[HSE06@PBE] rhombohedral ordered Mg₀.₅Zn₀.₅O (#160), +1.6% biaxial strain parallel to (0001), zero out-of-plane strain: calculated smallest direct gap = 3.237 eV; vs expt.: Mg0.5Zn0.5O (alloy, P63mc): band gap = 4.5 eV (film)
[r²SCANh] monoclinic ZrSe₂ (#14): calculated smallest direct gap = 1.329 eV; vs expt.: ZrSe2 (P-3m1): smallest direct gap = 1.61 eV
[r²SCAN0] ScAlN2 (P4/mmm), +1% biaxial strain in the (001) plane: calculated smallest direct gap = 2.932 eV
[DFT-r2SCAN] trigonal SnC₃O₈ (#156): calculated smallest direct gap = 1.946 eV
[LAK] BaMgTe2O7 (Ama2), -1.5% uniaxial strain along [100]: calculated smallest direct gap = 3.029 eV
[DFT-HSE06] Ge3Si3N8 (Cc): calculated smallest direct gap = 4.671 eV
[PBE+D3] rhombohedral Mg₃Al₂O₆ (#160), biaxially strained by -1.6% in the (0001) plane: calculated smallest direct gap = 3.793 eV
[DFT (LDA)] orthorhombic Cd₃ZnTe₂Se₂ (#35), +1.5% [010] uniaxial strain, lateral dimensions fixed: calculated smallest direct gap = 0.373 eV
[HSE06@PBE] cubic Ge₂SnZrO₆ (#225): calculated smallest direct gap = 3.037 eV
[DFT-HSE06] rock-salt AgBr (Fm-3m), +1% biaxial strain in the (111) plane: calculated smallest direct gap = 3.893 eV; vs expt.: unstrained AgBr (phase not stated): smallest direct gap = 4.44 eV (4.2 K, exciton peak plus binding energy, optical absorption)
[PBE0+D3(BJ)-ATM] monoclinic AlGaV₂Se₈ (#5): calculated smallest direct gap = 1.601 eV
[DFT-PBEsol] trigonal CaTiMoO₆ (#149), uniaxial strain ε = -2% along [0001]: calculated smallest direct gap = 2.753 eV
[DFT-PBEsol] trigonal InGa₂BN₄ (#156): calculated smallest direct gap = 0.842 eV
[DFT-PBEsol] monoclinic TiSn₃O₈ (#12): calculated smallest direct gap = 2.085 eV
[HSE06@PBE] orthorhombic GaAl₅As₆ (#25): calculated smallest direct gap = 2.139 eV
[HSE06@PBE] monoclinic GeSi₂N₄ (#6), uniaxial strain ε = -0.8% along [001]: calculated smallest direct gap = 5.419 eV